{"compound": "Mg2Zr3", "space_group": "R-3m, no. 166", "method": "MACE-MPA-0 (machine-learned potential)", "Voigt–Reuss–Hill shear modulus [GPa]": 25.96, "Young's modulus E in the Hill approximation [GPa]": 69.45, "stiffness matrix element C11 [GPa]": 112.4, "stiffness matrix element C12 [GPa]": 46.67, "stiffness matrix element C13 [GPa]": 41.92, "stiffness matrix element C33 [GPa]": 161.5}
{"compound": "PbTiZrS2", "space_group": "Cmcm, no. 63", "method": "HSE12s", "wavenumber of the lowest-lying optical phonon at the Brillouin zone centre (negative if imaginary) [cm^-1]": -156.4}
{"compound": "AlGa3PAs3", "space_group": "Amm2, no. 38", "method": "HSE06", "longest Ga bond length in the first coordination shell [Å]": 2.466}
{"compound": "D022 Pd3Ta", "system": "(001) in-plane biaxial strain of -1.5%", "method": "revTPSS", "mean atomic volume [Å³/atom]": 14.8, "observed": "unstrained Pd3Ta (I4/mmm): volume = 15.01 Å³/atom (diffraction)"}
{"compound": "Sn4CuPd2", "space_group": "R-3m, no. 166", "system": "(10-10) in-plane biaxial strain of -1.6%", "method": "PBEsol", "DOS near EF (about ±0.2 eV) [states/eV per atom]": 0.361, "E_strain [meV/atom]": 4.005, "half-trace of the in-plane stress tensor (compression negative) [GPa]": -2.000}
{"compound": "Sr2CaSSe2", "space_group": "C2/c", "method": "revTPSS", "remark": "doubtful: it includes the strain energy of another functional's geometry", "formation energy referenced to the Immm phases of Sr3SSe2 and Ca3SSe2 [meV/atom]": 12.50}
{"compound": "TiBaN2", "space_group": "I-42d, no. 122", "method": "r2SCAN", "mean atomic volume [Å³/atom]": 17.0}
{"compound": "Cd4HgS4Te", "space_group": "I-4m2", "method": "r2SCAN", "mean atomic volume [Å³/atom]": 27.3}
{"compound": "CuAg5", "space_group": "Pmmm, no. 47", "method": "PBEsol", "ΔEf [eV atom⁻¹]": 0.05}
{"compound": "NiIr2La2", "space_group": "C2/m, no. 12", "method": "r2SCAN", "DOS near EF (about ±0.4 eV) [states/eV per atom]": 0.593}
{"compound": "Al3Co4Ti", "space_group": "I4/mmm, no. 139", "method": "r2SCAN", "DOS near EF (about ±0.2 eV) [states/eV per atom]": 0.482, "spin polarization P close to the Fermi level [%]": 66.17, "largest single-site spin moment (m_max) [μ_B]": 0.536}
{"compound": "Pb4SSe2Te", "space_group": "Cmmm", "method": "HISS", "calculated energy band gap [eV]": 0.77}